Calculated properties

| Compound | Space group | System | Theory | Remark | Result | measured |
|---|---|---|---|---|---|---|
| vacancy-ordered double perovskite rubidium hexabromoplatinate | - | in the Rb2SeBr6 lattice | PBE | - | G_H 4.43 GPa; Young's modulus (Voigt–Reuss–Hill average) 11.21 GPa; C11 12.81 GPa; C12 5.53 GPa; C44 5.05 GPa | - |
| Hf4N3 | I4/mmm | - | r²SCAN | - | DOS near E_F (about ±0.2 eV) 0.419 states/eV per atom | - |
| monoclinic ordered Ga0.625Al0.375As0.25Sb0.75 | Pm, monoclinic | - | PBEsol | - | calculated energy band gap 0.00 eV | - |
| monoclinic V3Pb2O9 | Cc, monoclinic | - | PBE+U | - | total magnetic moment per atom 0.07 μB/atom | - |
| wurtzite zinc(II) oxide | - | - | PBE | - | calculated lowest direct bandgap 0.718 eV | band gap 3.2 eV (300 K) |
| Bi2O3 | P-3m1 | at 3 GPa | PBE | - | volume per atom 15.4 Å³/atom | Bi2O3 (P-421c) at ambient pressure: volume 16.91 Å³/atom (diffraction) |
| Zr2N2O | I4/mmm | - | SevenNet-0 (machine-learned potential) | - | volume per atom 18.3 Å³/atom | - |
| HfTaNiSi2 | I-4m2 | - | PBE | doubtful: it includes the strain energy of another functional's geometry | heat of formation -0.39 eV/atom | - |
| MnP-type iridium monosilicide | - | - | r²SCAN | - | DOS near E_F (about ±0.2 eV) 0.359 states/eV per atom | - |
| trigonal ordered In0.5Al0.5Sb | P3m1, trigonal | - | HSE06@PBE | - | calculated energy band gap 0.95 eV | - |
| orthorhombic TaIrSi | Pnma, orthorhombic | - | optB88-vdW | - | DOS near E_F (about ±0.4 eV) 0.338 states/eV per atom | - |
| RbKCd2F6 | Fm-3m | - | MACE-MPA-0+D3(BJ) (machine-learned potential) | - | volume per atom 17.8 Å³/atom | - |